crystal, symmetry, case, experiment, method, remark, average volume per atom [Å³/atom]
LiZnSH, No. 166, -, -, PBEsol, -, 14
scandium platinum silicide (ScPt2Si2), No. 12, -, -, PBEsol, -, 16
intermetallic Mg3Al, No. 225, -, -, HSE06, -, 21
CaPdAlSi2, I-4m2, -, -, AM05, -, 17
intermetallic Zr4AgGa, No. 97, -, -, r²SCAN, -, 21
SnGe5P6, No. 8, -, -, r2SCAN+D3(BJ), -, 22
potassium carbide (KC), No. 71, -, KC (C2/m): volume 32.07 Å³/atom (diffraction), HSE06, -, 26
Ra2SeF2, No. 139, -, -, PET-MAD-S 1.6 (machine-learned potential), -, 28
manganese ruthenium arsenide (MnRu2As), No. 225, -, -, HSE06, -, 13
SrCa3Te2S2, No. 65, under biaxial strain of -0.75% in the (001) plane, -, PBEsol, -, 28
intermetallic Ca2PtAu5Al4, No. 65, -, -, r²SCAN, -, 19
intermetallic Ti3RuAl2, No. 123, -, -, r2SCAN+D3(BJ)-ATM, -, 15
indium nickel bismuth antimonide (In2Ni2BiSb), No. 115, -, -, LDA, -, 20
magnesium cadmium oxide (Mg2CdO3), No. 164, 4 GPa, -, r2SCAN+rVV10, -, 10
Ni10SnSi, C2/m, -, -, N12, doubtful, 11
pyrite-type SnO2, Pa-3, -, SnO2 (P42/mnm): volume 11.91 Å³/atom (diffraction), SCAN, -, 11